Calculated properties

Formula  Symmetry  System  Method  Remark  Result  experimental value
Sn2GeC  P-4m2  -  rSCAN  doubtful  D(E) averaged from about 0.2 eV below to about 0.2 eV above EF 0.093 states/eV per atom  -
KMnP  P4/nmm  +3% biaxial strain in the (001) plane  PBE  not the ground state  D(E) averaged from about 0.2 eV below to about 0.2 eV above EF 0.859 states/eV per atom; spin polarization ratio near the Fermi energy -54.18 %; highest spin moment of any atom 1.697 μB; strain energy Es 10.65 meV/atom; half-trace of the in-plane stress tensor (compression negative) 2.148 GPa  unstrained KMnP (P4/nmm): ordered moment = 3.96 μB (powder, for Mn, 12 K, neutron diffraction)
Cd2ZnN2  I4/mmm  -  LDA  -  D(E) averaged from about 0.2 eV below to about 0.2 eV above EF 0.097 states/eV per atom  -
ε-tungsten hemicarbide  -  -1.5% biaxial strain in the (0001) plane  optB86b-vdW  -  D(E) averaged from about 0.2 eV below to about 0.2 eV above EF 0.602 states/eV per atom; strain energy Es 9.125 meV/atom; half-trace of the in-plane stress tensor (compression negative) -7.411 GPa  -
Li2PdIn  F-43m  +1.5% uniaxial strain along [111]  PBE  -  D(E) averaged from about 0.2 eV below to about 0.2 eV above EF 0.370 states/eV per atom; Fermi-surface average of vF 8.858 10⁵ m/s  -
TaMoP2Cl2  P-6m2  at 1 GPa  r2SCAN+rVV10  -  D(E) averaged from about 0.2 eV below to about 0.2 eV above EF 0.626 states/eV per atom  -
MoGeSi  I4mm  -  LDA  -  D(E) averaged from about 0.2 eV below to about 0.2 eV above EF 0.153 states/eV per atom; Fermi-surface average of vF 4.211 10⁵ m/s  -
CuAuO2  R-3m  -  LDA  -  D(E) averaged from about 0.2 eV below to about 0.2 eV above EF 0.479 states/eV per atom; Fermi-surface average of vF 3.339 10⁵ m/s  -
Hf3Si2  P4/mbm  -  SCAN  -  D(E) averaged from about 0.2 eV below to about 0.2 eV above EF 0.655 states/eV per atom  -
GeRuSe4  Cmmm  at 0.5 GPa  rSCAN  -  D(E) averaged from about 0.2 eV below to about 0.2 eV above EF 0.739 states/eV per atom  -
TaW7  Cmmm  -  optB88-vdW  -  D(E) averaged from about 0.2 eV below to about 0.2 eV above EF 0.414 states/eV per atom  -
MgAl  P-6m2  -  WC  doubtful: the k-mesh, or the interpolation on it, may be too coarse  D(E) averaged from about 0.2 eV below to about 0.2 eV above EF 0.463 states/eV per atom; Fermi-surface average of vF 11.23 10⁵ m/s  -
PdNiGe2  Pmn21  +0.5% uniaxial strain along [001]  PBE  -  D(E) averaged from about 0.2 eV below to about 0.2 eV above EF 0.336 states/eV per atom; strain energy Es 0.136 meV/atom; uniaxial stress (+ tensile, − compressive) 0.478 GPa  -
PtCuNi  F-43m  -  PBE  -  D(E) averaged from about 0.2 eV below to about 0.2 eV above EF 1.437 states/eV per atom; Fermi-surface average of vF 1.700 10⁵ m/s; spin polarization ratio near the Fermi energy -74.86 %; highest spin moment of any atom 0.683 μB  -
InAlPCl  R3m  on the lattice of AuAlPCl  PBE+D3(BJ)  -  D(E) averaged from about 0.2 eV below to about 0.2 eV above EF 0.126 states/eV per atom  -
PtIr3GeSi3  Pm  +1.6% uniaxial strain along [010]  PBEsol  -  D(E) averaged from about 0.2 eV below to about 0.2 eV above EF 0.296 states/eV per atom; strain energy Es 1.736 meV/atom; uniaxial stress (+ tensile, − compressive) 2.167 GPa  -
SnVS4  P-6m2  -  PBE+D3(BJ)  -  D(E) averaged from about 0.2 eV below to about 0.2 eV above EF 0.473 states/eV per atom; spin polarization ratio near the Fermi energy -52.87 %; highest spin moment of any atom 0.665 μB  -
L12 FeNi3  -  +2% biaxial strain in the (001) plane  PBE  -  D(E) averaged from about 0.2 eV below to about 0.2 eV above EF 0.750 states/eV per atom; spin polarization ratio near the Fermi energy -58.77 %; highest spin moment of any atom 2.885 μB  unstrained FeNi3 (Pm-3m): ordered moment = 2.97 μB (for Fe, neutron diffraction)
Ba2TiRuO6  P4/mmm  -3% biaxial strain in the (001) plane, other dimensions held  PBEsol  -  D(E) averaged from about 0.2 eV below to about 0.2 eV above EF 0.337 states/eV per atom; highest spin moment of any atom 0.001 μB; half-trace of the in-plane stress tensor (compression negative) -16.25 GPa  -
InBiS2  P-6m2  -  LDA  -  D(E) averaged from about 0.2 eV below to about 0.2 eV above EF 0.230 states/eV per atom; Fermi-surface average of vF 3.969 10⁵ m/s  -
GeSi6C  Pm  +2.4% uniaxial strain along [010]  GFN1-xTB (tight binding)  -  D(E) averaged from about 0.2 eV below to about 0.2 eV above EF 0.043 states/eV per atom; strain energy Es 4.021 meV/atom; uniaxial stress (+ tensile, − compressive) 2.946 GPa  -
Ca6MgTl  R-3m  +3% biaxial strain in the (0001) plane  PBEsol  -  D(E) averaged from about 0.2 eV below to about 0.2 eV above EF 0.870 states/eV per atom; strain energy Es 9.249 meV/atom; half-trace of the in-plane stress tensor (compression negative) 1.516 GPa  -
ordered In0.5Al0.5HfO3  P4/mmm  -  LDA  -  D(E) averaged from about 0.2 eV below to about 0.2 eV above EF 0.069 states/eV per atom  -
WMo2  Fmmm  +0.75% biaxial strain in the (001) plane  RPBE  -  D(E) averaged from about 0.2 eV below to about 0.2 eV above EF 0.550 states/eV per atom; Fermi-surface average of vF 7.449 10⁵ m/s  -